Computed values

[HSE06+D3(BJ)] orthorhombic Si3GeS4Se4 (space group Imm2, no. 44): volume per atom = 23.7 Å³ per atom
[PET-OMat-S (machine-learned potential)] Ba3S2Se (space group P-3m1): lowest zone-centre optic mode frequency (negative when imaginary) = 58.91 cm^-1
[vdW-DF3-opt2] rhombohedral perovskite lanthanum gallate: volume per atom = 11.9 Å³ per atom [experimental value: volume 11.91 Å³/atom (diffraction)]
[PBEsol] trigonal CsPdO6I (space group P312, no. 149): electron band mass = 1.77 m₀
[r2SCAN+D3(BJ)] rhombohedral Br (bromine) (space group R-3m, no. 166): volume per atom = 35.1 Å³ per atom [experimental value: Br (Cmce): volume 32.57 Å³/atom (123 K, diffraction)]
[DD-RSH-CAM] rock-salt sodium chloride (space group Fm-3m, no. 225), under biaxial strain of +2.4% in the (110) plane, other dimensions fixed: calculated smallest valence-to-conduction band gap at the same k-point = 8.553 eV [experimental value: unstrained NaCl (NaCl type, Fm-3m): band gap 8.5 eV]
[r2SCAN] monoclinic Ga3AlSbN3 (space group Pm, no. 6) (remark: without LO-TO splitting): ω_max(Γ) = 781 cm^-1
[r2SCAN] tetragonal MgY2Sc (space group P4/mmm, no. 123): length of lattice vector a = 3.691 Å, lattice parameter c = 8.385 Å, theoretical density = 3.592 g/cc, average nearest-neighbour interatomic distance = 3.344 Å
[HISS] orthorhombic Pr2CuNi3B4 (space group C222, no. 21): density of states within about 0.2 eV of the Fermi energy = 0.380 states/eV per atom, electron spin polarization in an energy window around EF = 23.05 %, maximum site-projected spin moment = 2.064 μB
[PBEsol] monoclinic Rb2HgBr3Cl (space group Cm, no. 8), same cell size and shape as K2HgBr3Cl: lowest zone-centre optic mode frequency (negative when imaginary) = 31.95 cm^-1, average electronic part of the relative permittivity = 3.650, orientationally averaged refractive index in the long-wavelength limit = 1.910
[r2SCAN] tetragonal MgSO4 (magnesium sulfate) (space group I-4, no. 82): volume per atom = 17.1 Å³ per atom [experimental value: MgSO4 (Pnma): volume 11.35 Å³/atom (293 K, diffraction)]
[GLLB-SC] CaSr3S4 (space group P4/mmm) (remark: doubtful): electron band mass = 0.46 m₀
[HSE06] BaLaZr2O6 (space group P4/mmm): ΔEf = -3.28 eV/atom
[HSE06] MnP-type tungsten phosphide, under biaxial strain of +4.5% in the (001) plane, other dimensions fixed: lowest zone-centre optic mode frequency (negative when imaginary) = 111.1 cm^-1
[r2SCAN] tetragonal Ba2Cu2CoO2S2 (space group I4/mmm, no. 139): volume per atom = 17.3 Å³ per atom
[HSE06] NbPdGe (space group I4mm) (remark: doubtful: it includes the strain energy of another functional's geometry): ΔEf = -0.36 eV/atom